1. Al2AsGaP2 in Immm, no. 71, at a pressure of 10 GPa: DFT-r2SCAN atomic volume 15.7 Å³/atom
2. scandium manganese silicide (ScMnSi) in P4/nmm, no. 129: DFT-PBEsol atomic volume 15.5 Å³/atom
3. CsRbTeSe in P3m1: DFT-r2SCAN atomic volume 46.6 Å³/atom
4. intermetallic NiIrPt4Al8 in P2/m, no. 10: DFT-HSE06 atomic volume 14.9 Å³/atom
5. CrSi in Pm-3m: DFT-PBEsol atomic volume 11.5 Å³/atom; vs experiment: CrSi (P213): volume 12.33 Å³/atom (diffraction)
6. intermetallic IrPtNi2Al4 in R-3m, no. 166: MS-PBEl atomic volume 13.0 Å³/atom
7. Bi4SiTe7 in P-3m1, no. 164, at a pressure of 4 GPa: r²SCAN+rVV10 atomic volume 30.3 Å³/atom
8. lanthanum yttrium scandium phosphide (LaY2ScP4) in Cmmm, no. 65: PET-OMat-S (machine-learned potential) atomic volume 22.9 Å³/atom
9. sodium scandium iron oxide (Na2ScFeO4) in P2/m, no. 10: DFT-PBEsol atomic volume 11.1 Å³/atom
10. ordered RuAs1.5P0.5 in Pm, no. 6: DFT-PBEsol atomic volume 16.0 Å³/atom
11. As3Bi3In7N in R3m, no. 160: DFT-PBEsol atomic volume 30.1 Å³/atom
12. ClH3LiN in P21, no. 4: MACE-MPA-0+D3(BJ) (machine-learned potential) atomic volume 11.8 Å³/atom
13. SbGa3P2As2 in Cm: DFT (LDA) atomic volume 21.8 Å³/atom
14. CHf4N in I41md, no. 109: MS0 atomic volume 15.6 Å³/atom
15. intermetallic CoPt2Ni9 in P4/mmm, no. 123, +1.6% uniaxial deformation along [100]: DFT-r2SCAN atomic volume 11.5 Å³/atom
16. Pb5Mg2Se2Te5 in R3m, +0.5% biaxial strain in the (0001) plane: DFT-r2SCAN atomic volume 30.9 Å³/atom